{"formula": "ordered VSi0.5Ge0.5", "sg": "P2_1", "xc": "PBEsol", "theoretical bandgap [eV]": 0.0}
{"formula": "Na2YScSe4", "sg": "P2/m", "xc": "PBEsol", "volume per atom [Å^3/atom]": 24}
{"formula": "TiNi2Al3", "sg": "P4/mmm", "xc": "PBEsol", "ΔEf [eV/atom]": -0.6}
{"formula": "BiSb3S4Te2", "sg": "Cm", "case": "-2% [010] uniaxial strain", "xc": "r2SCAN+D3(BJ)", "largest Bi–ligand distance in the first coordination shell [Å]": 2.924, "average lateral strain [%]": 0.667}
{"formula": "MnAlSi", "sg": "I4mm", "xc": "HISS", "incompressibility [GPa]": 207}
{"formula": "CsCl-type TiRu", "case": "shear strain of +2.25% between the [001] and [110] directions", "xc": "PBEsol", "electronic density of states near the Fermi level (within about 0.2 eV) [states/eV per atom]": 0.252, "average Fermi velocity [10⁵ m/s]": 7.334, "E_strain [meV per atom]": 2.006, "shear stress σs [GPa]": 2.045}
{"formula": "Ti2TaNbCu8", "sg": "C2/m", "case": "(010)-plane biaxial strain: -1%", "xc": "LDA", "theoretical bandgap [eV]": 0.0}
{"formula": "LaSc2AlN4", "sg": "R3m", "xc": "PET-OMAD-S (machine-learned potential)", "volume per atom [Å^3/atom]": 12}
{"formula": "Mg4SnS4Te", "sg": "R3m", "xc": "PET-OMat-S (machine-learned potential)", "ΔEf [eV/atom]": -1.1}
{"formula": "CdSnAsSb", "sg": "Cc", "xc": "r2SCAN+rVV10", "remark": "doubtful: it includes the strain energy of another functional's geometry", "ΔEf [eV/atom]": -0.1}
{"formula": "TaSi7C2Ge6", "sg": "Imm2", "xc": "PBEsol", "remark": "without LO-TO splitting", "highest optical phonon frequency at Γ [1/cm]": 629}
{"formula": "NiAu", "sg": "P4/nmm", "xc": "r2SCAN", "net spin moment [μB per atom]": 0.4}
{"formula": "1T-TaS2", "sg": "P-3m1", "case": "-1.2% biaxial strain in the (0001) plane", "xc": "rVV10", "remark": "without LO-TO splitting", "highest optical phonon frequency at Γ [1/cm]": 363, "lab value": "unstrained TaS2 (2H, P63/mmc): highest zone-centre phonon 404 cm⁻¹ (single crystal, 300 K, Raman spectroscopy)"}
{"formula": "Fr2AgSbBr2Cl4", "sg": "I4/mmm", "xc": "PBEsol", "hole eff. mass (directional harmonic avg.) [m₀]": 0.316, "shear modulus (VRH average) [GPa]": 10.46, "VRH Young's modulus [GPa]": 28.02, "second-order elastic constant C11 [GPa]": 44.99, "second-order elastic constant C12 [GPa]": 21.10}
{"formula": "Ni5AuSn6", "sg": "R-3", "case": "(0001)-plane biaxial strain: -0.75%", "xc": "r2SCAN", "relative change in the (0001) interplanar spacing [%]": 0.678}
{"formula": "Ti4AgAl3", "sg": "I4/mmm", "case": "on the lattice of Sc4AgAl3", "xc": "LDA", "electronic density of states near the Fermi level (within about 0.2 eV) [states/eV per atom]": 1.250}